{"formula": "τ-Ni21Sc2B6", "xc": "PBE", "cell volume per atom [Å³/atom]": 10, "expt.": "volume = 10.25 Å³/atom (293 K, diffraction)"}
{"formula": "Li", "sg": "Im-3m", "xc": "r2SCAN+D3(BJ)", "cell volume per atom [Å³/atom]": 20, "expt.": "volume = 21.61 Å³/atom (293 K, diffraction)"}
{"formula": "rhombohedral Ni3Se2", "sg": "R32", "xc": "PET-MAD-S 1.6 (machine-learned potential)", "cell volume per atom [Å³/atom]": 15, "expt.": "volume = 15.22 Å³/atom (diffraction)"}
{"formula": "CdCaO2", "sg": "P4/mmm, No. 123", "xc": "PET-OMAD-S (machine-learned potential)", "cell volume per atom [Å³/atom]": 13}
{"formula": "AlCr3B4", "sg": "Pmmm, No. 47", "case": "uniaxially strained by +1.5% along [010]", "xc": "PBEsol", "cell volume per atom [Å³/atom]": 9, "expt.": "unstrained AlCr3B4 (Pmmm): volume = 8.83 Å³/atom (diffraction)"}
{"formula": "ordered CdS0.5Se0.5", "sg": "P3m1, No. 156", "case": "P3m1 configuration, 25% heteroatomic pairs", "xc": "Stillinger-Weber (force field)", "cell volume per atom [Å³/atom]": 26}
{"formula": "VLi2Se2", "sg": "Fmm2, No. 42", "xc": "PET-OMat-S (machine-learned potential)", "cell volume per atom [Å³/atom]": 21}
{"formula": "HfO2", "sg": "Pca21", "case": "+1% biaxial strain in the (001) plane", "xc": "PET-MAD-S 1.6 (machine-learned potential)", "cell volume per atom [Å³/atom]": 11, "expt.": "unstrained HfO2 (P21/c): volume = 11.53 Å³/atom (diffraction)"}
{"formula": "YInAlGaO6", "sg": "R3", "case": "+0.5% biaxial strain in the (0001) plane", "xc": "r2SCAN+D3(BJ)-ATM", "cell volume per atom [Å³/atom]": 11}
{"formula": "tetragonal lithium metaborate", "case": "uniaxially strained by -0.5% along [001]", "xc": "PET-OMAD-S (machine-learned potential)", "cell volume per atom [Å³/atom]": 7, "expt.": "unstrained LiBO2 (P21/c): volume = 9.26 Å³/atom (diffraction)"}
{"formula": "ordered Ge2.5Si0.5N4", "sg": "R-3m, No. 166", "case": "-2.4% (0001) biaxial strain", "xc": "PBEsol", "cell volume per atom [Å³/atom]": 9}
{"formula": "ReSSe", "sg": "P-3m1, No. 164", "xc": "r2SCAN+rVV10", "cell volume per atom [Å³/atom]": 19}
{"formula": "L12 GaPt3", "case": "uniaxially strained by +1.5% along [111]", "xc": "PBEsol", "cell volume per atom [Å³/atom]": 15, "expt.": "unstrained GaPt3 (P4/mbm): volume = 14.76 Å³/atom (diffraction)"}
{"formula": "YGaAl2N4", "sg": "Cm", "xc": "LAK", "cell volume per atom [Å³/atom]": 13}
{"formula": "GeSnSi4N8", "sg": "P1, No. 1", "case": "uniaxially strained by +2.4% along [100]", "xc": "PBEsol", "cell volume per atom [Å³/atom]": 11}
{"formula": "Zn3CdS2Te2", "sg": "Cmm2, No. 35", "xc": "PBE", "cell volume per atom [Å³/atom]": 26}
{"formula": "Pb5S4Se", "sg": "C2/m", "xc": "r2SCAN", "cell volume per atom [Å³/atom]": 27}
{"formula": "diaspore (HAlO2)", "sg": "Pnma, No. 62", "xc": "PBEsol+D3(BJ)", "cell volume per atom [Å³/atom]": 7, "expt.": "volume = 7.38 Å³/atom (diffraction)"}
{"formula": "Pd2Ge", "sg": "P63/mmc, No. 194", "case": "P = 4.5 GPa", "xc": "r2SCAN", "cell volume per atom [Å³/atom]": 15}
{"formula": "AlBNP", "sg": "P-6m2, No. 187", "case": "-0.75% (0001) biaxial strain", "xc": "PBE+D3", "cell volume per atom [Å³/atom]": 15}
{"formula": "cubic lead hafnate", "case": "starting from the Pm-3m structure", "xc": "SevenNet-l3i5 (machine-learned potential)", "cell volume per atom [Å³/atom]": 14, "expt.": "PbHfO3 (Pbam): volume = 14.12 Å³/atom (diffraction)"}
{"formula": "ordered Cs0.25Rb0.75H", "sg": "Pm-3m, No. 221", "case": "uniaxially strained by +1.5% along [110]", "xc": "PBE", "cell volume per atom [Å³/atom]": 29}
{"formula": "ordered Ge0.25Si0.75O2", "sg": "P3, No. 143", "xc": "r2SCAN+D3(BJ)", "cell volume per atom [Å³/atom]": 16}
{"formula": "h-Al2Ti", "case": "uniaxially strained by +2% along [010]", "xc": "EAM (force field)", "cell volume per atom [Å³/atom]": 17, "expt.": "unstrained Al2Ti (Cmmm): volume = 16.09 Å³/atom (diffraction)"}
{"formula": "Ga2InScO6", "sg": "R3, No. 146", "xc": "r2SCAN", "cell volume per atom [Å³/atom]": 11}
{"formula": "ZnScAlS4", "sg": "R3m", "case": "at 4 GPa", "xc": "MACE-MPA-0+D3(BJ) (machine-learned potential)", "cell volume per atom [Å³/atom]": 19}
{"formula": "Pb2CGe", "sg": "Cm, No. 8", "xc": "PBEsol", "cell volume per atom [Å³/atom]": 24}
{"formula": "TaGaCGe", "sg": "P3m1, No. 156", "case": "-1% (0001) biaxial strain", "xc": "SevenNet-0 (machine-learned potential)", "remark": "doubtful: it relaxed to a cell whose proportions differ from the given one's by over 8%", "cell volume per atom [Å³/atom]": 17}
{"formula": "scheelite-type zirconium germanate", "xc": "r2SCAN", "cell volume per atom [Å³/atom]": 10, "expt.": "volume = 10.41 Å³/atom (diffraction)"}
{"formula": "rhodochrosite (manganese(II) carbonate)", "xc": "PBEsol+U", "remark": "not the ground state", "cell volume per atom [Å³/atom]": 10, "expt.": "volume = 10.28 Å³/atom (diffraction)"}
{"formula": "Al5GaSb6", "sg": "Pmm2, No. 25", "xc": "PBEsol", "cell volume per atom [Å³/atom]": 29}
{"formula": "ordered Hf1.5Zr1.5N2", "sg": "Cm, No. 8", "case": "uniaxially strained by +1% along [001]", "xc": "PET-OMat-S (machine-learned potential)", "cell volume per atom [Å³/atom]": 14}